First-principles data

| crystal | symmetry | case | measured | method | result |
|---|---|---|---|---|---|
| WO3 | Pm-3m | - | a = 3.772 Å (powder); WO3 (P21/c): density 7.16 g/cm³ | DFT (PBEsol) | length of lattice vector a 3.808 angstrom; mass density 6.973 g/cm³; average distance from each atom to its closest neighbor 1.904 angstrom |
| GeTiO3 | Pm-3m | - | - | DFT (PBEsol) | length of lattice vector a 3.840 angstrom; mass density 4.942 g/cm³; average distance from each atom to its closest neighbor 2.079 angstrom |
| Li₃MnZn₂Ge₂ | P3̄m1 | - | - | DFT (PBE) | length of lattice vector a 4.297 angstrom; c 16.13 angstrom |
| NiAs-type MoN | - | ε_biax = +0.75% in the (0001) plane | unstrained MoN (hexagonal): density 9.2 g/cm³ (298 K) | DFT (PBEsol) | length of lattice vector a 2.847 angstrom; c 5.619 angstrom; mass density 9.260 g/cm³; average distance from each atom to its closest neighbor 2.162 angstrom; min. N–1NN distance 2.162 angstrom; longest N bond length in the first coordination shell 2.162 angstrom |